Computed values

Calculations on La2YTaO7 (space group Cmmm) with PBE yield a calculated electronic band gap of 3.29 eV.
Calculations on Cu4In3AlO8 (space group C2/m, monoclinic) (-1.5% biaxial strain parallel to (001)) with SevenNet-l3i5 (machine-learned potential) yield a volume of 13.0 Å^3/atom.
With LDA, we obtain for hexagonal Pd2Si (remark: doubtful: it includes the strain energy of another functional's geometry) a formation energy per atom of -0.76 eV atom⁻¹. Measurements on it find a formation enthalpy of -240 kJ/mol (298 K).
With PET-OMat-S (machine-learned potential), we obtain for K2TaSbO6 (space group P4/mmm) a volume of 13.0 Å^3/atom.
Calculations on AlB5N4P2 (space group Amm2) (at 4.5 GPa) with PBE+D3 (remark: doubtful) yield a hole conductivity effective mass (directional harmonic mean) of 0.501 mₑ.
With PBEsol, we obtain for V3Nb3CN5 (space group Cm, monoclinic) a formation energy per atom of -1.14 eV atom⁻¹.
With PBEsol, we obtain for ZrWGe2 (space group Pmmn, orthorhombic) (at the lattice parameters of ZrTiGe2) a density of states within about 0.4 eV of the Fermi energy of 0.666 states/eV per atom.
Calculations on CuCdInO3 (space group P3m1) (at 20 GPa) with LDA (VWN) yield a density of states within about 0.2 eV of the Fermi energy of 0.291 states/eV per atom.
Calculations on cubic perovskite LaAlO3 (+2.25% biaxial strain parallel to (001)) with BLYP+D4 yield a volume of 11.3 Å^3/atom. Experimentally, unstrained LaAlO3 (Pm-3m) has a volume of 11.11 Å³/atom (diffraction).
With MACE-MPA-0 (machine-learned potential), we obtain for RhCu3Al8 (space group C2, monoclinic) (-2.4% biaxial strain parallel to (001)) a volume of 14.7 Å^3/atom.
With PBE+U, we obtain for NdMn5Cu2O12 (space group Immm, orthorhombic) a formation energy per atom of -1.98 eV atom⁻¹.
Calculations on Ba3ZrHf2O9 (space group P4/mmm) with PBEsol yield a lowest zone-center optical phonon frequency (negative if imaginary) of 65.17 cm^-1.
With PET-OMat-S (machine-learned potential), we obtain for HfTaVN3 (space group P3m1, trigonal) (remark: without LO-TO splitting) a highest phonon wavenumber at q = 0 (without LO–TO splitting) of 529 cm^-1.
With PBEsol, we obtain for Sn2Si3 (space group Cm, monoclinic) (-2% biaxial strain parallel to (001)) an elastic strain energy of 7.526 meV/atom and an average in-plane stress (tensile positive) of -2.137 GPa.
With rSCAN, we obtain for Nb3Al5 (space group Pmmm, orthorhombic) a density of states within about 0.2 eV of the Fermi energy of 0.464 states/eV per atom.
With SevenNet-0 (machine-learned potential), we obtain for Sr2RuNbO6 (space group C2/m) (-1% uniaxial strain along [010]) an elastic strain energy of 0.592 meV/atom and a stress along the uniaxial loading direction (positive for tension) of -1.472 GPa.
With r2SCAN, we obtain for LiCuIn2S4 (space group I-4) an electron band mass of 0.19 mₑ.
With PBE, we obtain for PtZnAl (space group F-43m, cubic) a density of states within about 0.2 eV of the Fermi energy of 0.404 states/eV per atom and a ⟨vF⟩ of 9.590 10⁵ m/s.
With r2SCAN, we obtain for Cd2SSe (space group Cm, monoclinic) a ⟨dNN⟩ (Cd site, 4-fold coordination) of 2.604 Å.
With PBE, we obtain for Ti2NbVSi4 (space group Pmmm) (+1.5% biaxial strain in the (001) plane) a maximum first-shell bond length around silicon of 2.953 Å and a strain perpendicular to the (001) plane of -1.482 %.
Calculations on a nanosheet of MnBiSbTe4 with PBEsol yield a hole conductivity effective mass (directional harmonic mean) of 0.304 mₑ and a max. atomic spin moment ms of 4.024 Bohr magnetons.
With PBE, we obtain for TaNb2CuAl7 (space group Cm, monoclinic) (remark: doubtful: the average over energy may be far from the value at the Fermi level itself, and can even change the other way) a density of states within about 0.4 eV of the Fermi energy of 0.406 states/eV per atom.
With LDA, we obtain for GeSc2SeTe3 (space group Imm2, orthorhombic) (under 1 GPa pressure) (remark: doubtful: the gap is so narrow that the bands may be crossed or inverted) a calculated electronic band gap of 0.13 eV.
Calculations on RuCoNiSi6 (space group P3m1, trigonal) with PET-OMat-S (machine-learned potential) yield a formation energy per atom of -0.37 eV atom⁻¹.